DFT results

Formula & Symmetry & Case & Functional & Average volume per atom [Å^3/atom] & observed \\
\hline
Pd2CaAs2 & I4/mmm & -4.5% (001) biaxial strain & GGA-PBEsol & 17.9 & - \\
SrKCO3F & P-6m2 & +1% (0001) biaxial strain & GGA-PBE & 17.0 & unstrained SrKCO3F (P-6m2): volume = 16.07 Å³/atom (293 K, diffraction) \\
rock-salt PbTe & Fm-3m & - & DFT-LDA & 32.7 & volume = 33.61 Å³/atom (298 K, diffraction) \\
Ni8PtFe3 & Pmmm & -3% (100) biaxial strain & PET-OMat-S (machine-learned potential) & 11.0 & - \\